| Crystal | Space group | System | Method | Remark | Result | lab value |
|---|---|---|---|---|---|---|
| Rb16Hg7NiF32 | Pmmm | - | r2SCAN0 | - | cell volume per atom 19.8 Å³ per atom | - |
| Mg3ZnO4 | Cm | neutral O vacancy | DFT-r2SCAN | - | vacancy-induced change in total magnetic moment 0.00 Bohr magnetons | - |
| N6 Ti1 Zr5 | #12 | - | DFT-r2SCAN | - | B_0 263 GPa | - |
| Ni7 Pd1 Si8 | #2 | (001)-oriented surface, treated as non-magnetic | DFT-PBEsol | - | work function Φ 4.83 eV | - |
| Al4 Gd1 Y1 | #216 | (110)-oriented surface | DFT-r2SCAN | - | work function Φ 3.98 eV | - |
| Ba2 In5 P5 | #62 | - | the study of doping limits (r2SCAN+rVV10, against HSE06's band edges) | - | n-type Fermi-level pinning position below the conduction band edge 0.07 eV; lowest Fermi level attainable by p-type doping, referenced to the VBM -0.73 eV | - |
| trivanadium silicide | #86 | - | DFT-r2SCAN | - | B_0 194 GPa | V3Si (Pm-3n): bulk modulus 171 GPa (300 K) |
| Cl5 Cu1 K2 | #62 | (100)-oriented surface | r2SCAN+rVV10 | perhaps lowered by a distortion | surface energy γ 0.25 J m-2 | - |
| Ag2CuTaTe4 | P-42m | - | DFT-r2SCAN | - | mass density 6.52 g cm⁻³; E_hull (compound itself excluded from the hull) -6 meV per atom; crystal binding energy relative to isolated atoms 3.62 eV/atom | - |
| Ir4 Si5 | #11 | - | r2SCAN+rVV10 | - | cell volume per atom 14.4 Å³ per atom | - |
| Al1 Au3 Pd4 | #139 | (114)-oriented surface | RPBE | on (114), next to Al and Pd | RPBE energy barrier for O₂ dissociation from the molecularly adsorbed state 0.171 eV | - |
| Ni36 O40 Rh1 Zn3 | #2 | - | DFT-HSE06 | - | computed E_g 2.44 eV | - |
| 2H-molybdenum disulphide | - | - | r2SCAN+rVV10 | - | cell volume per atom 18.2 Å³ per atom | volume 17.86 Å³/atom (diffraction) |
| Co2 S6 Ta9 | #189 | - | DFT-r2SCAN | - | highest magnetic moment on any atom 0.96 Bohr magnetons; magnetization 0.00 T; magnitude of the spin polarization at the Fermi level 0.00 %; E(lowest non-FM order) − E(FM) -68 meV per magnetic atom | - |
| Ta13 W3 | #38 | - | DFT-r2SCAN | - | heat of formation -0.03 eV/atom | - |
| LiBa4B3N6 | Im-3m | - | DFT-r2SCAN | - | B_0 68 GPa | - |